Simulation summary

At the evGW0@r2SCAN level, Pb$_{2}$ZrSnO$_{6}$ [P4/mmm] shows a theoretical energy band gap of 2.92 eV.

At the LAK level, Fe$_{4}$Ir$_{2}$GaSi [P-4m2] shows a mean density of states in a window of roughly ±0.2 eV centred on E$_{F}$ of 0.505 states/eV per atom, a degree of spin polarisation around E$_{F}$ of -35.40 % and a maximum local spin moment of 3.064 Bohr magnetons.

According to PBEsol+SOC, Fe$_{2}$Pt$_{6}$CuAg [Cm] has a mean density of states in a window of roughly ±0.2 eV centred on E$_{F}$ of 0.744 states/eV per atom, a maximum local spin moment of 3.057 Bohr magnetons and a highest atom-resolved orbital moment m$_{L}$ in absolute value of 0.074 Bohr magnetons.

According to SevenNet-0 (machine-learned potential), AgCuZnGeTe$_{4}$ [I-4] (ε$_{biax}$ = -2% in the (001) plane) has a volume per atom of 29.4 Å³ per atom.

At the SCAN level, CrPt [P4/mmm] (remark: doubtful: it includes the strain energy of another functional's geometry) shows a heat of formation of -0.45 eV atom⁻¹.

At the HSE06+D3(BJ) level, ZrTe$_{2}$ [P6$_{3}$/mmc] shows a theoretical energy band gap of 0.00 eV.

According to DFT-HSE06, Pb4GaVO8 [Cmmm] (at 2 GPa) has a volume per atom of 13.4 Å³ per atom.

At the N12 level, Hg$_{2}$Zn$_{3}$S$_{2}$Te$_{3}$ [R3m] shows a volume per atom of 27.2 Å³ per atom.

At the rVV10 level, C$_{8}$H$_{10}$ [P2$_{1}$/c] (at p = 3 GPa) (remark: doubtful) shows an orientationally averaged effective hole mass (harmonic average) of 3.538 m_0.

According to DFT-HSE06, CuPtF$_{6}$ [P-1] has a volume per atom of 12.8 Å³ per atom. Experimentally, it has a volume of 12.28 Å³/atom (diffraction).

At the SevenNet-0+D3(BJ) (machine-learned potential) level, Ga4Al3As7 [P1] (remark: without LO-TO splitting) shows an ω$_{max}$(Γ) of 323 cm^-1.

According to DFT-HSE06, Cu4Ge2TeSSe4 [Cm, #8] (ε_biax = -3% in the (010) plane) has a theoretical direct gap E$_{g}$,dir of 1.010 eV, an elastic strain energy of 14.62 meV per atom and a half-trace of the in-plane stress tensor (compression negative) of -3.398 GPa.

At the DFT-PBEsol level, Pb6Cd4Se4TeS5 [Pm] (-4.5% uniaxial strain along [100]) (remark: doubtful: the gap is so narrow that the bands may be crossed or inverted) shows a theoretical direct gap E$_{g}$,dir of 0.075 eV.

At the SCAN level, Ru$_{2}$CoSi [F-43m] shows a mean density of states in a window of roughly ±0.2 eV centred on E$_{F}$ of 0.600 states/eV per atom, a Fermi-surface average of v$_{F}$ of 3.520 10⁵ m/s, a degree of spin polarisation around E$_{F}$ of 12.00 % and a maximum local spin moment of 1.725 Bohr magnetons.

According to r2SCAN+D3(BJ), ordered ZrTe$_{1.25}$S$_{0.75}$ [Cm] has a D$_{calc}$ of 5.363 g/cm³, a mean nearest-neighbour distance of 2.693 Å, an a of 13.34 Å, a b lattice parameter of 7.695 Å, a c-axis lattice parameter of 6.636 Å and a lattice angle β of the conventional cell of 92.58 °.

According to DFT-PBEsol, ScIrCoGe [F-43m] has a mean density of states in a window of roughly ±0.2 eV centred on E$_{F}$ of 0.340 states/eV per atom, a Fermi-surface average of v$_{F}$ of 4.240 10⁵ m/s, a degree of spin polarisation around E$_{F}$ of 83.52 % and a maximum local spin moment of 0.959 Bohr magnetons.

At the TASK level, K2NiF4-type Ca2GeO4 [I4/mmm] (-1.5% biaxial strain in the (001) plane) shows a theoretical direct gap E$_{g}$,dir of 5.701 eV.

According to DFT-HSE06, Ta$_{3}$Nb$_{3}$W$_{4}$Mo$_{4}$ [Amm2] (Amm2 site ordering, fraction of unlike pairs = 50%) has a theoretical energy band gap of 0.00 eV.

At the PET-MAD-S 1.6 (machine-learned potential) level, Sc$_{4}$AgZn$_{2}$Al [C2] shows a S-wave velocity of the polycrystalline material of 2.982 km/s and a θ$_{D}$^el of 368.4 K.

At the PET-OMAD-S (machine-learned potential) level, TiSiSe [P4/nmm] shows a bulk elastic modulus of 117 GPa.

At the DFT-PBEsol level, CaZrSiGeO7 [P1] (-1.6% biaxial strain in the (001) plane) shows an elastic strain energy of 4.740 meV per atom and a half-trace of the in-plane stress tensor (compression negative) of -3.423 GPa.

According to DFT-PBEsol, Cd$_{2}$Zn$_{2}$Se$_{3}$Te [C2] (ε$_{biax}$ = -1% in the (001) plane) has an effective mass of electrons of 0.07 m_0.

According to OFR2, TaIr$_{7}$ [Fm-3m] has a mean density of states in a window of roughly ±0.2 eV centred on E$_{F}$ of 0.797 states/eV per atom.

At the DFT-r2SCAN level, BeGa$_{2}$SiN$_{4}$ [I-42m] shows a bulk elastic modulus of 213 GPa.

According to MACE-MPA-0 (machine-learned potential), ordered Sr$_{0.2}$Ba$_{0.8}$O [C2/m] has a bulk elastic modulus of 64 GPa.

At the DFT (LDA) level, SnF2O3S2 [P3121] shows a heat of formation of -1.48 eV atom⁻¹.

According to DFT-HSE06, SrHOF [P6$_{3}$mc] has a theoretical direct gap E$_{g}$,dir of 6.615 eV.

At the DFT-HSE06 level, NiRe$_{2}$O$_{8}$ [P-3] (two-up, one-down spin sequence) shows a theoretical energy band gap of 4.68 eV.

According to r2SCAN+D3(BJ), NbZr$_{2}$Te$_{3}$SSe$_{2}$ [Cm] has a heat of formation of -1.13 eV atom⁻¹.

According to PET-OMat-S (machine-learned potential), NpP [Pm-3m] has a G$_{H}$ of 12.77 GPa, an aggregate Young's modulus Y (VRH) of 36.61 GPa, a Hill-averaged Poisson ratio of 0.433, a polycrystalline P-wave velocity of 3.059 km/s, a S-wave velocity of the polycrystalline material of 1.050 km/s and a θ$_{D}$^el of 132.7 K.

At the PET-OMAD-S (machine-learned potential) level, ordered GeTe$_{0.2}$Se$_{0.8}$ [C2/m] (at p = 3 GPa) shows a volume per atom of 21.3 Å³ per atom.

At the sX-LDA level, La2CdZnBi2O2 [P-4m2] shows a theoretical energy band gap of 0.62 eV.